With PBEsol, we obtain for β-Li3PO4 (space group Pmn21, No. 31) a mean electronic relative permittivity of 2.574 and a long-wavelength refractive index (mean over directions) of 1.604. In experiments on Li3PO4 (Pmn21), the refractive index is 1.557 (at 589 nm, middle principal value, optical mineralogy).

Calculations on Sc2TaNbO8 (space group Immm, No. 71) with PBEsol yield a mean electronic relative permittivity of 5.590 and a long-wavelength refractive index (mean over directions) of 2.364.

Calculations on Ba4Cl5F3 (space group Pm) with PBEsol yield a mean electronic relative permittivity of 3.088 and a long-wavelength refractive index (mean over directions) of 1.757.

Calculations on MgZn3F8 (space group Immm, No. 71) with r²SCAN yield a mean electronic relative permittivity of 2.289 and a long-wavelength refractive index (mean over directions) of 1.513.

With PBE+D2, we obtain for cubic perovskite KZnF3 (space group Pm-3m, No. 221) a mean electronic relative permittivity of 2.357, a long-wavelength refractive index (mean over directions) of 1.535 and a birefringence (extraordinary less ordinary index) of 0.000. In the lab, it shows an electronic permittivity of 2.17 (single crystal, infrared reflectivity at room temperature) and a refractive index of 1.53 (at 589 nm).

Calculations on InGaAl2O6 (space group R3, No. 146) with PBE yield a mean electronic relative permittivity of 3.987, a long-wavelength refractive index (mean over directions) of 1.997 and a birefringence (extraordinary less ordinary index) of -0.045.

With r²SCAN, we obtain for Cd3F2Br2Cl2 (space group Fmmm, No. 69) a mean electronic relative permittivity of 2.859.

With PBEsol, we obtain for YScAl2N4 (space group Pmmm, No. 47) (remark: doubtful) a mean electronic relative permittivity of 10.27 and a long-wavelength refractive index (mean over directions) of 3.204.

Calculations on SnSi3O8 (space group C2/m, No. 12) with PBEsol yield a mean electronic relative permittivity of 3.753 and a long-wavelength refractive index (mean over directions) of 1.937.

Calculations on cubic double perovskite Ba2ScTaO6 with PBEsol yield a mean electronic relative permittivity of 5.033, a long-wavelength refractive index (mean over directions) of 2.243 and a birefringence (extraordinary less ordinary index) of 0.000.

Calculations on InGaS2 (space group Pmn21) with PBEsol yield a mean electronic relative permittivity of 9.886 and a long-wavelength refractive index (mean over directions) of 3.144.

With PBE, we obtain for InGa2Al3P6 (space group Cm) a mean electronic relative permittivity of 9.383 and a long-wavelength refractive index (mean over directions) of 3.063.